Compound & Symmetry & System & Theory & Remark & Result & measured \\
\hline
AlAgRbF6 & C2, No. 5 & - & LDA & - & E_form -2.71 eV/atom & - \\
In2SeS & Cm, No. 8 & - & PET-OMat-S+D3(BJ) (machine-learned potential) & doubtful: it relaxed to a cell whose proportions differ from the given one's by over 8% & E_form -0.55 eV/atom & - \\
Ba2AsI & R-3m, No. 166 & - & GLLB-SC & - & computed minimum direct band gap 2.863 eV & - \\
BaSiSe3 & C2/m, No. 12 & - & r²SCAN+rVV10 & doubtful: it includes the strain energy of another functional's geometry & E_form -1.32 eV/atom & - \\
SnGe & Pmna, No. 53 & uniaxial [010] strain of +2%, laterally clamped & PBEsol & - & frequency of the lowest Γ-point optical mode (negative values denote imaginary frequencies) 34.80 1/cm & - \\
GaIn3Te2Se2 & R3m, No. 160 & under +1.5% shear between [1-100] and [11-20] & PBE0+SOC & - & computed minimum direct band gap 0.934 eV & - \\
Zn4Mg3Te7 & R3m, No. 160 & - & PBEsol & - & computed band gap 1.36 eV & - \\
Zr2NbC & Cmcm, No. 63 & +3% equibiaxial strain in (010), other strain components zero & PBEsol & without LO-TO splitting & highest-frequency Γ mode without LO–TO splitting 463 1/cm & - \\
LiAgRh4 & Pmmm, No. 47 & under +3.6% shear between [010] and [001] & r2SCAN & - & density of states within about 0.2 eV of the Fermi energy 1.103 states/eV per atom; strain energy E_s 5.174 meV/atom; shear stress component 3.283 GPa & - \\
PtRb2F4Cl2 & I4/mmm, No. 139 & - & r2SCAN & without LO-TO splitting & highest-frequency Γ mode without LO–TO splitting 566 1/cm & - \\
Hg2Be2STe3 & Pmm2, No. 25 & biaxial ε_∥ = -1%, (001) plane & vdW-DF2 & - & strain energy E_s 1.070 meV/atom; mean in-plane stress (negative in compression) -0.583 GPa & - \\
Al2Sr3As4 & C2/m, No. 12 & - & PBEsol & - & E_form -0.92 eV/atom & - \\
Sn6Si3Ge & R3m & - & N12 & without LO-TO splitting & highest-frequency Γ mode without LO–TO splitting 357 1/cm & - \\
Pt2LuSi2 & I4/mmm, No. 139 & - & PET-OMat-S (machine-learned potential) & without LO-TO splitting & highest-frequency Γ mode without LO–TO splitting 475 1/cm & - \\
ZrHfN2 & R-3m, No. 166 & - & RPA@r²SCAN & - & E_form -1.82 eV/atom & - \\
Ir2CaSiGe & I4mm, No. 107 & biaxial ε_∥ = +2%, (100) plane & WC & - & computed band gap 0.00 eV & - \\
MgCa2SrO4 & Cmmm, No. 65 & - & r2SCAN & - & static ε_r 16.4 & - \\
scandium tantalate & I41md, No. 109 & - & HLE17 & - & computed band gap 3.36 eV & - \\
Be5HgCdS7 & R3m, No. 160 & - & PET-OMAD-S+D3(BJ) (machine-learned potential) & - & arithmetic mean of the Voigt and Reuss shear moduli 40.33 GPa; VRH Young's modulus 104.0 GPa; c11 129.6 GPa; c12 47.48 GPa; c13 49.50 GPa; c33 199.1 GPa & - \\
MnCo2Ge & Fm-3m & at 2.5 GPa & r2SCAN & - & net magnetic moment μ 1.25 μ_B/atom & MnCo2Ge (L21 Heusler, Fm-3m) at ambient pressure: saturation moment per atom 1.246 μB (5 K, SQUID magnetometry) \\
rhombohedral yttrium oxychloride & - & - & LDA & - & E_form -3.68 eV/atom & YOCl (P4/nmm): formation enthalpy -1020 kJ/mol, or -3.53 eV/atom (powder, 298 K, oxide melt drop solution calorimetry) \\
MgCa5Te6 & P31m, No. 157 & - & HSE06 & - & computed band gap 2.83 eV & - \\
Al2Sc3N5 & R-3m, No. 166 & biaxial ε_∥ = +2%, (0001) plane & r2SCAN & - & computed minimum direct band gap 2.103 eV & - \\
lithium iodide & P63/mmc, No. 194 & - & LDA & - & computed minimum direct band gap 3.778 eV & LiI (NaCl structure, Fm-3m): band gap 6.1 eV \\